crystal & space group & functional & remark & result & measured \\
\hline
zirconium(IV) iodide (ZrI4) & C2/c, #15 & rev-vdW-DF2 & not checked against measurements; has imaginary modes & formation energy (from solid Zr and I₂ gas) -1.25 eV atom⁻¹ & - \\
C40 tantalum disilicide & P6422, #181 & rev-vdW-DF2 & - & formation energy -0.44 eV atom⁻¹ & formation enthalpy -28 kcal/mol, or -0.405 eV/atom (C40) \\
B2 ruthenium monoaluminide & - & rev-vdW-DF2 & - & formation energy -0.63 eV atom⁻¹ & formation enthalpy -109 kJ/mol (calorimetry) \\
Ti4P3 & I-43d & rev-vdW-DF2 & not checked against measurements & formation energy (from solid Ti and black phosphorus) -1.21 eV atom⁻¹ & - \\